Calculated properties

HISS run on thallium aluminum molybdenum oxide (TlAlMo₂O₈) in P3̄m1, neutral O vacancy defect (2-fold site), 36-atom cell (remark: doubtful) finished: calculated max. energy gap near E_F = 2.781 eV
DD-RSH-CAM run on chalcopyrite AlAgTe₂ finished: calculated max. energy gap near E_F = 2.245 eV, calculated HOMO-LUMO energy gap ΔE_HL = 2.245 eV; vs observed: band gap = 2.3 eV